{"compound": "TaNiSi", "space_group": "P-6m2", "method": "WC", "DOS within ~0.2 eV of E_F [states/eV per atom]": 0.519, "average v_F [10⁵ m/s]": 2.552}
{"compound": "ZrSe₂I₂", "space_group": "C2/m", "system": "biaxially strained by +2% in the (001) plane", "method": "rVV10", "volume per atom [A^3/atom]": 33.8}
{"compound": "Zn₂GaPN₄", "space_group": "I-4", "method": "PBEsol+U", "volume per atom [A^3/atom]": 10.2}
{"compound": "Mg2Si2P3Sb", "space_group": "C2", "method": "r2SCAN", "reciprocal of the direction-averaged inverse hole effective mass [m_e]": 0.320}
{"compound": "Sr2CuCoSi2", "space_group": "P-4m2", "method": "PBEsol", "net magnetization [μB/atom]": 0.05}
{"compound": "MgZn2C3N6", "space_group": "C2/m", "method": "r2SCAN", "κ_l,avg (300 K) [W/m-K]": 5.686, "mean κ_lat of the monoisotopic crystal at T = 300 K [W/m-K]": 5.713}
{"compound": "Ba₂AlNbO₆", "space_group": "Fm-3m", "method": "DD-r²SCANH+SOC", "computed direct band gap [eV]": 5.343}
{"compound": "Cs₃RbCu₂P₂", "space_group": "Pm", "system": "biaxially strained by -2.4% in the (100) plane", "method": "PBEsol", "remark": "doubtful", "mean electronic dielectric constant ε_∞": 7.322, "mean long-wavelength refractive index": 2.706}
{"compound": "Pt₃RhCu₂Al₆", "space_group": "I4mm", "system": "biaxially strained by +2% in the (001) plane", "method": "PBEsol", "lowest optical phonon frequency at Γ (imaginary shown as negative) [1/cm]": 20.44}
{"compound": "Ba₂AuP", "space_group": "R-3m", "method": "LDA", "computed direct band gap [eV]": 0.591}
{"compound": "CuAsTe", "space_group": "Pnma", "method": "HSE06", "volume per atom [A^3/atom]": 25.0}
{"compound": "Li₄ZrS₄", "space_group": "I-42m", "method": "SevenNet-l3i5 (machine-learned potential)", "formation energy per atom [eV per atom]": -1.34}
{"compound": "tetradymite-type Sb₂SeTe₂", "space_group": "R-3m", "system": "shear strain of +4.5% between the [1-100] and [0001] directions", "method": "r²SCAN+D3(BJ)", "computed direct band gap [eV]": 0.177, "lab value": "unstrained Sb2SeTe2 (R-3m): band gap = 0.34 eV (296 K, optical transmission)"}
{"compound": "Mo₂Al", "space_group": "I4/mmm", "method": "PET-MAD-S 1.6 (machine-learned potential)", "lowest optical phonon frequency at Γ (imaginary shown as negative) [1/cm]": 175.1}
{"compound": "BaSc2O2", "space_group": "I4/mmm", "method": "BLYP", "stiffness matrix element C33 [GPa]": 45.25, "stiffness matrix element C44 [GPa]": 8.30, "VRH Poisson's ratio": 0.287, "longitudinal wave velocity of the polycrystalline aggregate [km/s]": 4.351, "S-wave velocity of the polycrystalline material [km/s]": 2.380, "Debye temperature from elastic wave velocities [K]": 270.1}
{"compound": "GaAl₂B₂N₅", "space_group": "Cm", "method": "optB88-vdW", "remark": "doubtful", "electron effective mass [m_e]": 0.45}
{"compound": "ZrV₂C₂", "space_group": "Immm", "method": "PBEsol+DMFT", "highest long-lived on-site d-electron moment in the paramagnetic (PM) phase [Bohr magnetons]": 0.107, "largest instantaneous d-electron local moment [Bohr magnetons]": 1.749, "quasiparticle mass enhancement": 1.154}
{"compound": "CuAgHgSnS₄", "space_group": "I-4", "method": "HSE06", "computed direct band gap [eV]": 0.835}
{"compound": "Mg3Zn4Se7", "space_group": "R3m", "method": "HSE06", "computed VBM–CBM gap [eV]": 2.56}
{"compound": "MgTl₂Cl₄", "space_group": "C2/m", "method": "PET-OMat-S (machine-learned potential)", "bulk elastic modulus [GPa]": 13}
{"compound": "Zr5Sn", "space_group": "Cmmm", "method": "HSE06", "computed VBM–CBM gap [eV]": 0.00}
{"compound": "Ag₃AsSe₄", "space_group": "P-43m", "method": "HISS", "volume per atom [A^3/atom]": 26.4}
{"compound": "Ga6AlN7", "space_group": "R3m", "method": "PBEsol", "formation energy per atom [eV per atom]": -0.70}
{"compound": "Ru₅Pt₃", "space_group": "P-6m2", "method": "r²SCAN-L", "DOS within ~0.2 eV of E_F [states/eV per atom]": 1.162}